Simulation summary

crystal & symmetry & case & method & remark & result & experiment \\
\hline
Sc$_{2}$ZrGaN & P4/mmm & neutral Zr interstitial, 30-atom cell & HSE12s+SOC & - & DOS within ~0.4 eV of E$_{F}$ 0.414 states/eV per atom & - \\
GdLa2O3 & P-3m1 & - & HSE06 & doubtful: it includes the strain energy of another functional's geometry & E$_{f}$ -2.8 eV atom⁻¹ & - \\
YSc$_{2}$Cu & Cmcm & - & vdW-DF2 & doubtful: it includes the strain energy of another functional's geometry & E$_{f}$ -0.1 eV atom⁻¹ & - \\
Ca$_{4}$Mg & I4/m & (1 1 0) surface, 20.3 Å film & HISS & doubtful: it includes the strain energy of another functional's geometry & surface energy γ 0.5 J/m² & - \\
cubic BaZrO$_{3}$ & - & Bi-for-Ba substitution, 1 in 8 & r2SCAN & - & calculated max. energy gap near E$_{F}$ 3.857 eV; calculated energy gap between occupied and unoccupied states 0.000 eV & undoped BaZrO3 (Pm-3m): band gap 4.93 eV (powder, diffuse reflectance) \\
Co$_{5}$Cu & P$\bar{6}$m2 & (11$\bar{2}$0) surface, 7.4 Å film & r2SCAN & - & magnetization M 1.5 Bohr magnetons per atom & - \\
Cr$_{2}$NiB$_{2}$ & Immm & - & HSE06 & doubtful: it includes the strain energy of another functional's geometry & E$_{f}$ 0.1 eV atom⁻¹ & - \\
TiMo$_{3}$ & Immm & (0 1 0) surface, 6.6 Å film & r2SCAN & - & surface energy γ 2.9 J/m² & - \\